{"formula": "CdMgZn2Se4", "sg": "P-42m", "xc": "PBE", "remark": "doubtful", "static ε_r": 10}
{"formula": "MgZnGa4O8", "sg": "F-43m", "xc": "PBEsol", "static ε_r": 11}
{"formula": "MgZn₅S₆", "sg": "#157", "xc": "PBEsol", "static ε_r": 9}
{"formula": "MgCd₂Zn₃S₃Se₃", "sg": "#157", "xc": "PBE", "remark": "doubtful", "static ε_r": 10}
{"formula": "InGaAl₁₀As₁₂", "sg": "#38", "xc": "PBEsol", "remark": "doubtful", "static ε_r": 12}
{"formula": "nitratine (NaNO₃)", "sg": "#167", "xc": "PBEsol", "static ε_r": 5, "lab value": "static permittivity = 6.85 (powder, 292 K, radio-frequency dielectric measurement)"}
{"formula": "ordered In₀.₂Ga₀.₄Al₀.₄As", "sg": "#44", "xc": "LDA", "remark": "doubtful", "static ε_r": 15}
{"formula": "Mg₂TiGeO₆", "sg": "#146", "xc": "LDA", "static ε_r": 14}
{"formula": "Cu4Br3Cl", "sg": "P-43m", "xc": "r2SCAN", "remark": "doubtful", "static ε_r": 7}
{"formula": "Na₃S₂O", "sg": "#143", "xc": "PBEsol", "static ε_r": 8}
{"formula": "ordered Si₀.₅Ge₁.₅N₂O", "sg": "#1", "xc": "PBEsol", "static ε_r": 7}
{"formula": "CaZrO₃", "sg": "#156", "xc": "LDA", "static ε_r": 18, "lab value": "CaZrO3 (orthorhombic perovskite, Pnma): static permittivity = 30"}
{"formula": "Li4Zn4As3P", "sg": "P-43m", "xc": "PBE", "remark": "doubtful", "static ε_r": 19}
{"formula": "GaN", "xc": "PBEsol", "static ε_r": 10, "lab value": "static permittivity = 9 (300 K)"}
{"formula": "TiSiO₄", "sg": "#65", "xc": "r2SCAN", "remark": "doubtful: two programs disagree under PBEsol", "static ε_r": 62, "lab value": "Ti0.5Si0.5O2 (alloy): static permittivity = 23 (sol-gel film calcined at 600 C, 0.5 kHz to 13 MHz, approximate)"}
{"formula": "YLuSc₂O₆", "sg": "#146", "xc": "PBEsol", "static ε_r": 18}
{"formula": "CsRbZrF6", "sg": "P3m1", "xc": "PBEsol", "static ε_r": 11}
{"formula": "ordered In₀.₅Al₀.₅N", "sg": "#31", "xc": "PBEsol", "remark": "doubtful", "static ε_r": 11}
{"formula": "BaPbTi₂O₆", "sg": "#107", "xc": "PBE", "static ε_r": 37}
{"formula": "BaSeO₃", "sg": "#11", "xc": "PBEsol", "static ε_r": 11}
{"formula": "ordered Ba₀.₂₅Sr₀.₇₅Cl₂", "sg": "#221", "xc": "PBEsol", "static ε_r": 8}
{"formula": "FeSeS", "sg": "#31", "xc": "PBEsol", "remark": "doubtful", "static ε_r": 31}
{"formula": "YInAlN₃", "sg": "#8", "xc": "PBE", "static ε_r": 12}
{"formula": "ordered Sn₀.₅Ge₀.₅O₂", "sg": "#109", "xc": "PBEsol", "remark": "doubtful", "static ε_r": 16}